Calculated properties

crystal	space group	case	theory	mean atomic volume [Å³/atom]	measured
HfNiGe2Si2	#5	5 GPa	DFT-PBEsol	14.6	-
CePbGa2O6	#155	-1.5% axial strain in the [0001] direction	DFT-PBE	12.0	-
SnCdTe2	#187	-	PBE+D3(BJ)	37.3	-
karrooite (MgTi2O5)	#63	-	DFT-PBEsol	11.3	volume 11.37 Å³/atom (diffraction)